TiO2(B) by GFN1-xTB (tight binding) -> volume 11 Å³/atom; vs lab value: TiO2 (P42/mnm): volume 10.41 Å³/atom (diffraction)
Ba3SSe2 (P-3m1, no. 164) by DFT (LDA) -> calculated smallest direct gap 1.873 eV
D022 VPt3 (I4/mmm) by DFT-HSE06 -> net magnetic moment 0.3 μB/atom; vs lab value: saturation moment per atom 0.025 μB (4.2 K, high-field magnetization to 150 kOe)
H2V2O5 (C2/m, no. 12) by DFT-r2SCAN -> volume 9 Å³/atom
C7H9NO2S (P1, no. 1), +0.75% biaxial strain parallel to (100) by r2SCAN+D3(BJ) -> energy relative to the unstrained cell 0.080 meV/atom, mean in-plane stress, positive in tension 0.243 GPa
MnCs2I6 (Fm-3m, no. 225) by SevenNet-l3i5 (machine-learned potential) -> volume 45 Å³/atom
OsSc2LiO6 (P21/c, no. 14), +1.5% biaxial strain parallel to (001) by DFT-r2SCAN -> volume 11 Å³/atom
ordered Sn0.5Ge0.5O2 (Cmmm, no. 65), +1.2% biaxial strain parallel to (100) by mBEEF -> mean electron effective mass 0.20 m_e
VTiHfSe6 (Cm, no. 8), +1.5% [010] uniaxial strain by BEEF-vdW -> volume 25 Å³/atom
Cu3Mg2Ge (P63/mmc, no. 194) by DFT-PBEsol -> volume 14 Å³/atom
SrCl2 (P63/mmc, no. 194) by SCAN -> volume 25 Å³/atom; vs lab value: SrCl2 (Fm-3m): volume 28.23 Å³/atom (diffraction)
SnSi6C3Ge4 (Cm, no. 8), +1.5% [100] uniaxial strain by DFT-PBEsol -> lattice constant a 11.11 Å, lattice constant b 3.160 Å, lattice constant c 12.97 Å, density 4.498 g/cm³, mean distance to the nearest neighbour 2.143 Å, shortest distance from Ge to its first shell of neighbours 2.319 Å